Within DFT-PBEsol, B2 RuSi is found to have a resistivity ρ at 300 K of 4.5 μΩ-cm.

Cu2Al3 in P-3m1 was studied in DFT-PBEsol, where its resistivity ρ at 300 K equals 7.4 μΩ-cm.

When unstrained ScAs (Fm-3m) is measured, the resistivity is 219 μΩ cm (powder, 300 K, four-lead). rock-salt ScAs (+2% biaxial strain in the (001) plane) was studied in DFT-r2SCAN, where its resistivity ρ at 300 K equals 21.2 μΩ-cm.

intermetallic NbZn₂ in Fd-3m was studied in DFT-PBEsol, where its resistivity ρ at 300 K equals 20.9 μΩ-cm.